{"formula": "GeNi2V3", "sg": "Fd-3m", "xc": "r2SCAN", "bulk modulus B_0 [GPa]": 189}
{"formula": "Hf3Fe3Ga2Si", "sg": "P-62m", "xc": "r2SCAN", "bulk modulus B_0 [GPa]": 134}
{"formula": "Na2PdTe2", "sg": "Cmc21", "xc": "r²SCAN+rVV10", "bulk modulus B_0 [GPa]": 30}
{"formula": "BaCr2O6Re", "sg": "P6322", "xc": "r²SCAN+U", "bulk modulus B_0 [GPa]": 99}
{"formula": "CuLu3O6", "sg": "P-1", "xc": "r²SCAN+U", "bulk modulus B_0 [GPa]": 167}
{"formula": "Al3Co8Fe4P", "sg": "Pm-3m", "xc": "r2SCAN", "bulk modulus B_0 [GPa]": 211}
{"formula": "ReV", "sg": "Pm-3m", "xc": "r2SCAN", "bulk modulus B_0 [GPa]": 305}
{"formula": "AgCu4GaZn4", "sg": "P4/m", "xc": "r²SCAN+rVV10", "bulk modulus B_0 [GPa]": 132}
{"formula": "CrS", "sg": "Cmcm", "xc": "r2SCAN", "bulk modulus B_0 [GPa]": 62}
{"formula": "Al2VO4", "sg": "Imma", "xc": "r2SCAN", "bulk modulus B_0 [GPa]": 218}
{"formula": "La3SnTe2", "sg": "P-3m1", "xc": "r2SCAN", "bulk modulus B_0 [GPa]": 51}
{"formula": "BrF4K3SeZr", "sg": "I4mm", "xc": "r2SCAN", "bulk modulus B_0 [GPa]": 25}
{"formula": "Bi2S3Sb2", "sg": "R-3m", "xc": "r²SCAN+rVV10", "bulk modulus B_0 [GPa]": 36}
{"formula": "Ti2NbMo", "sg": "Immm", "xc": "r2SCAN", "bulk modulus B_0 [GPa]": 157}
{"formula": "HfW2O5", "sg": "Cmcm", "xc": "r²SCAN+U", "bulk modulus B_0 [GPa]": 155}
{"formula": "AlNbRh2", "sg": "P4/mmm", "xc": "r2SCAN", "bulk modulus B_0 [GPa]": 228}
{"formula": "Ba8In6O17", "sg": "C2/m", "xc": "r2SCAN", "bulk modulus B_0 [GPa]": 87}
{"formula": "Cu4FeIn8Mn3O20", "sg": "P-6m2", "xc": "r²SCAN+U", "bulk modulus B_0 [GPa]": 164}
{"formula": "CoMnN2", "sg": "I-42d", "xc": "r2SCAN", "bulk modulus B_0 [GPa]": 170}
{"formula": "NbS3-HP", "sg": "P21/m", "xc": "r²SCAN+rVV10", "bulk modulus B_0 [GPa]": 53}
{"formula": "CaLaYPo4", "sg": "Cm", "xc": "r²SCAN+rVV10", "bulk modulus B_0 [GPa]": 27}
{"formula": "Al3GePd4", "sg": "R3", "xc": "r2SCAN", "bulk modulus B_0 [GPa]": 161}
{"formula": "Mn3O4Sr", "sg": "P-43m", "xc": "r²SCAN+U", "bulk modulus B_0 [GPa]": 102}
{"formula": "AlCu2FeO4", "sg": "P-3m1", "xc": "r²SCAN+U", "bulk modulus B_0 [GPa]": 170}
{"formula": "CrVO4-type AlO4P", "xc": "r2SCAN", "bulk modulus B_0 [GPa]": 135, "experiment": "bulk modulus 118 GPa"}
{"formula": "Rb2PbLa6SnTe6", "sg": "Fm-3m", "xc": "r²SCAN+rVV10", "bulk modulus B_0 [GPa]": 46}
{"formula": "CrFeO3", "sg": "R-3", "xc": "r²SCAN+U", "bulk modulus B_0 [GPa]": 222}
{"formula": "AlGaInMnTi4", "sg": "Pmmm", "xc": "r2SCAN", "bulk modulus B_0 [GPa]": 104}
{"formula": "CaCu3HfO12Tc3", "sg": "P1", "xc": "r²SCAN+U", "bulk modulus B_0 [GPa]": 137}
{"formula": "Ca6NbO8", "sg": "Fm-3m", "xc": "r2SCAN", "bulk modulus B_0 [GPa]": 110}
{"formula": "CFe6Sb2", "sg": "P-3m1", "xc": "r2SCAN", "bulk modulus B_0 [GPa]": 121}
{"formula": "Cu2Y", "sg": "P6/mmm", "xc": "r2SCAN", "bulk modulus B_0 [GPa]": 88}